First-principles data

Calculations on MnFe2 (Fmmm) (+1.6% isotropic strain within the (010) plane) with PET-OMat-S (machine-learned potential) yield a volume of 11.5 Å³ per atom. With PBE, we obtain for TaWCo6 (P-6m2) (spins alternating (0001) planes) a volume of 11.8 Å³ per atom. Calculations on ZnAl2P2I2 (R3m) (at 1 GPa) with rVV10 yield a volume of 26.6 Å³ per atom. Calculations on ordered Ta0.5Nb0.5C (R-3m) (+3.6% isotropic strain within the (0001) plane) with PBE yield a volume of 11.8 Å³ per atom. Calculations on FeCoPt (P3m1) with PBE yield a density of states within about 0.2 eV of the Fermi level of 1.111 states/eV per atom, a mean Fermi velocity of 2.837 10⁵ m/s, a spin polarisation near the Fermi level of -68.27 % and a largest spin moment on one atom of 2.863 μB. Calculations on ReMoO6 (P4/mmm) (+1% isotropic strain within the (001) plane) with PBE yield a density of states within about 0.2 eV of the Fermi level of 0.163 states/eV per atom, an energy relative to the unstrained cell of 5.213 meV/atom and a mean in-plane stress, positive in tension of 5.910 GPa. With PBEsol, we obtain for ordered Sn0.25Si0.75O2 (C2/m) (-2% isotropic strain within the (010) plane) a volume of 8.6 Å³ per atom. In experiments on BaSe (phase not stated) at ambient pressure, the smallest direct gap is 3.66 eV (2 K, at X). With r2SCAN, we obtain for BaSe (P63/mmc) (optimized at 0.5 GPa from an initial P63/mmc cell) a calculated smallest direct gap of 2.314 eV. Measurements on CdSnP2 (I-42d) find a band gap of 1.17 eV. With B3PW91, we obtain for chalcopyrite CdSnP2 (I-42d) a calculated smallest direct gap of 1.547 eV. With PBEsol, we obtain for Pd5In (Pmm2) (at the lattice parameters of Ag5In) a mean distance to the nearest neighbour of 2.805 Å and a mean distance from the Pd site to its 12 nearest neighbours of 2.903 Å. With PBE, we obtain for AuSbSn2O6 (Pmm2) an electron effective mass of 0.54 electron masses. With PBEsol, we obtain for CsSi (I41/acd) (remark: doubtful) an electron effective mass of 0.42 electron masses. With PBE, we obtain for HfGeSi2O8 (P3) (remark: doubtful) a hole mass (harmonic mean over directions) of 2.410 m_e. Calculations on Ga2AlP3 (P3m1) (-1% uniaxial strain along [0001]) with PET-OMAD-S (machine-learned potential) yield a volume of 20.1 Å³ per atom. With PBE, we obtain for 2H-AgGaO2 (ε_biax = -3.6% in the (0001) plane, all other strains zero) a hole mass (harmonic mean over directions) of 1.244 m_e, an energy relative to the unstrained cell of 34.17 meV/atom and a mean in-plane stress, positive in tension of -12.93 GPa. Calculations on ZrTaNb4N6 (P3m1) (+1.5% isotropic strain within the (0001) plane) with PET-MAD-S 1.6 (machine-learned potential) yield an energy relative to the unstrained cell of 9.151 meV/atom and a mean in-plane stress, positive in tension of 8.868 GPa. With PBEsol, we obtain for Cu3Au-type PdCu3 (initialized in Pm-3m symmetry) (remark: doubtful) a mean Fermi velocity of 6.145 10⁵ m/s. With PET-MAD-S 1.6 (machine-learned potential), we obtain for SrMgF4 (R-3m) an elastic constant C11 of 90.77 GPa, an elastic constant C12 of 94.51 GPa, an elastic constant C13 of 70.21 GPa, an elastic constant C33 of 151.2 GPa and an elastic constant C44 of 57.30 GPa. With PET-OMat-S (machine-learned potential), we obtain for MgInGaSnN4 (Pm) a bulk modulus of 126 GPa. Calculations on Nb3CN2 (Pmmn) (-1% biaxial strain in the (001) plane) with PET-OMAD-S (machine-learned potential) yield a volume of 10.6 Å³ per atom. With LAK, we obtain for CuMnTe2 (R-3m) (remark: doubtful: it includes the strain energy of another functional's geometry) a formation energy of -0.16 eV per atom. With PBE, we obtain for Mg2Cd4Se3Te3 (P3m1) a volume of 32.5 Å³ per atom. In the lab, CoPt (P4/mmm) shows an ordered moment of 1.7 μB (for Co, on a powder). Calculations on CoPt (P63/mmc) with r2SCAN yield a density of states within about 0.2 eV of the Fermi level of 0.906 states/eV per atom, a mean Fermi velocity of 4.053 10⁵ m/s, a spin polarisation near the Fermi level of -65.70 % and a largest spin moment on one atom of 2.079 μB. With PBE+D4, we obtain for Ga4TeSe2S (P3m1) (P3m1 order with 0% unlike pairs) (remark: doubtful: it includes the strain energy of another functional's geometry) an energy relative to the P3m1 order with 25% unlike pairs of 0.126 meV/atom.